Computed values

Compound & Symmetry & measured & Theory & Mean atomic volume [Å3/atom] \\
\hline
Cr23C6-type Fe$_{23}$B$_{6}$ & #225 & volume 10.74 Å³/atom (diffraction) & r²SCAN & 10.5 \\
InMn$_{8}$Zr$_{3}$ & #156 & - & r²SCAN & 16.5 \\
IrNi$_{3}$Y$_{2}$Si$_{4}$ & #115 & - & r²SCAN & 15.0 \\
ZnAuCuPt & #47 & - & r²SCAN & 14.3 \\
Sc$_{6}$P$_{2}$OS$_{3}$ & #12 & - & r²SCAN & 17.1 \\
HfLiON & #123 & - & r²SCAN & 10.2 \\
InCuMg$_{2}$ & #38 & - & r²SCAN & 19.3 \\
RhHgCsF$_{6}$ & #149 & - & r²SCAN & 20.6 \\
Rb2Cu2US4 & C2/m & - & r²SCAN & 23.6 \\
ZnAu & #10 & ZnAu (Pm-3m): volume 16.23 Å³/atom (diffraction) & r²SCAN & 15.6 \\
RbScSe4 & P4/nbm & - & r²SCAN+rVV10 & 25.8 \\
Cs2PtBr2Cl4 & I4/mmm & - & r²SCAN+rVV10 & 30.3 \\